BNi6Sc2 (space group Fm-3m, #225), (111) surface plane, 4.3 Å thick film
functional: r²SCAN
surface energy: 1.9 J/m2

SiY2Zn5 (space group P21/m, #11), Al replacing Zn (Al_Zn) (3-fold site), substitution level 1/20
functional: HSEsol
density of states within about 0.4 eV of the Fermi level: 0.271 states/eV per atom

Sc5PdGa4 (space group P4/mmm), (110) surface, 9.4 Å film
functional: PET-OMAD-S (machine-learned potential)
surface energy: 1.3 J/m2

Ag3PS4 (space group Pmn21, #31), Si replacing S (Si_S) (site 2 of 3), substitution level 1/16
functional: HSE06
calculated gap between filled and empty levels: 0.632 eV

ordered Sn0.375Ge0.625Se0.625Te0.375 (space group Cm, #8), neutral Se vacancy (V_Se) (site 4 of 4), supercell size: 32 atoms
functional: HSE06
calculated widest gap near the Fermi level: 0.745 eV
calculated gap between filled and empty levels: 0.745 eV

Co3Fe3Ni (space group R3m, #160)
functional: GGA-PBEsol
density of states within about 0.2 eV of the Fermi level: 1.230 states/eV per atom
spin polarisation near the Fermi level: -29.91 %
largest spin moment on one atom: 2.368 μB

B2BaCo2 (space group I4/mmm, #139)
functional: r²SCAN
lattice constant a: 3.624 Å
lattice constant c: 11.37 Å
density: 6.158 g/cm³
mean distance to the nearest neighbour: 2.226 Å
shortest distance between two atoms: 1.952 Å

H6Li2Pt (space group Fm-3m, #225), Fe replacing Pt (Fe_Pt), substitution level 1/8
functional: HSE06
calculated gap between filled and empty levels: 3.378 eV
net spin moment of the cell: 2 μB
largest spin moment on one atom: 2.194 μB

Co4CuTi5 (space group P4/mmm, #123), (101) surface plane, 11.5 Å thick film
functional: SevenNet-l3i5 (machine-learned potential)
surface energy: 1.7 J/m2

ordered In0.8Al0.2P0.8Sb0.2 (space group Imm2, #44), (010) surface plane, 8.4 Å thick film
functional: HSE06
mean distance to the nearest neighbour: 2.507 Å
distance between the film's outermost nuclei: 7.250 Å
shortest distance between two atoms: 2.335 Å

NbSeSi (space group P4/nmm, #129)
functional: rMGGAC
density of states within about 0.4 eV of the Fermi level: 0.381 states/eV per atom

PbSe2Sn (space group P4/nmm, #129), Cl replacing Se (Cl_Se) (next to 1 Pb and 5 Sn), dopant: Cl, 6.25%
functional: GGA-PBEsol
lattice constant a: 4.272 Å
lattice constant c: 12.07 Å
mean distance from the doped site to its 6 nearest neighbours: 3.091 Å
change in volume per atom: 0.952 %

Hf2S5SeV (space group Cm, #8)
functional: rVV10
net magnetic moment: 0.1 μB/atom

Al3Cu4W (space group P4/mmm, #123), (110) surface plane, 9.7 Å thick film
functional: HSEsol
calculated band gap: 0.0 eV

PbMgAsO4Cl (space group C2/c)
functional: HSE06
density: 5.234 g/cm³
mean distance to the nearest neighbour: 1.931 Å
lattice constant a: 7.093 Å
lattice constant b: 9.604 Å
lattice constant c: 8.166 Å
β of the conventional cell: 112.2 °

HgZn2SSe2 (space group I-4m2), neutral Se-on-S antisite, 30-atom cell
functional: HSE06
calculated widest gap near the Fermi level: 1.410 eV
calculated gap between filled and empty levels: 1.410 eV

wolframite-type GaO4Ta, (010) surface plane, 16.7 Å thick film
functional: HISS+SOC
calculated band gap: 5.8 eV
experiment: bulk GaO4Ta (P2/c): band gap 4.61 eV (powder, diffuse reflectance)

ordered PdAl0.875Ga0.125 (space group I4/mmm, #139), near pair
functional: r²SCAN
shortest distance between the two Ga atoms: 3.082 Å

HgPPd5 (space group P4/mmm, #123), neutral Pd vacancy (V_Pd) (12-fold site), supercell size: 28 atoms
functional: HSE06
density of states within about 0.4 eV of the Fermi level: 0.282 states/eV per atom

Ag2Ba3 (space group R-3, #148), La replacing Ba (La_Ba) (14-fold site), substitution level 1/18
functional: r²SCAN
lattice constant a: 10.56 Å
lattice constant c: 19.18 Å
mean distance from the doped site to its 14 nearest neighbours: 3.750 Å
change in volume per atom: -0.659 %

Cs2ZnS2 (space group Ibam), neutral O interstitial, 30-atom cell
functional: r2SCAN+D3(BJ)-ATM
calculated widest gap near the Fermi level: 3.082 eV
calculated gap between filled and empty levels: 3.082 eV

ordered Hf0.25Zr0.75S0.75Se1.25 (space group Cm, #8), Bi replacing Zr (Bi_Zr) (next to 2 S and 4 Se), substitution level 1/6
functional: rev-vdW-DF2
remark: doubtful
net spin moment of the cell: 0.194 μB
largest spin moment on one atom: 0.022 μB

Ta4Mo, (001) film, about 8 Å thick ({100} on the underlying cubic axes), with V for the outermost Ta
functional: r²SCAN
work function: 3.4 eV

CoPtIr2Ge2Si6 (space group Pm)
functional: PET-OMat-S (machine-learned potential)
shear modulus (Hill average): 23.64 GPa
Young's modulus (Hill average): 67.39 GPa
highest zone-centre vibration of the computed cell: 353.4 cm⁻¹
energy of mixing from CoIrGeSi3 and PtIrGeSi3 in the R3m structure: 5.304 meV/atom
Poisson's ratio (Hill average): 0.425
longitudinal speed of sound in a polycrystal: 4.650 km/s